Calculated properties

When ZrTi2NbSi8 in Pm (uniaxial ε_[100] = +2%, ε_⊥ = 0) is calculated with PET-OMAD-S (machine-learned potential), the elastic strain energy is 4.147 meV per atom and the uniaxial tensile stress (negative in compression) is 4.434 GPa.

We ran LDA on lutetium tantalate in P-4m2 and found that its enthalpy of formation is -3.43 eV atom⁻¹.

We ran PET-MAD-S 1.6 (machine-learned potential) on SrCuZnGe2 in I-4m2 and found that its cell volume per atom is 19.1 Å³ per atom.

We ran r2SCAN on D0a MoNi3 and found that its ρ is 9.768 g/cc, its mean nearest-neighbor separation is 2.482 Å, its length of lattice vector a is 4.202 Å, its unit-cell edge length b is 4.978 Å, its cell length c is 4.421 Å and its average Mo-site bond length (12 nearest neighbors) is 2.542 Å. As measured, it has a = 4.228, b = 5.064, c = 4.448 Å (diffraction, on the paper's own axes).

When Y2PdZnSn4 in P4/mmm is calculated with LDA, the mean density of states in a window of roughly ±0.2 eV centred on E_F is 0.428 states/eV per atom.

When LaPtSn in Pnma (at the lattice parameters of CePtSn) is calculated with PBE, the mean density of states in a window of roughly ±0.4 eV centred on E_F is 0.609 states/eV per atom.

We ran PW91 on RuNi2Ge in Fm-3m and found that its mean density of states in a window of roughly ±0.2 eV centred on E_F is 1.223 states/eV per atom and its Fermi-surface average of v_F is 1.753 10⁵ m/s.

When a 2D sheet of AsSbSTe2 (+0.8% equibiaxial in-plane strain) is calculated with HSE06+D3(BJ) (remark: doubtful), the CBM depth below vacuum is 4.80 eV.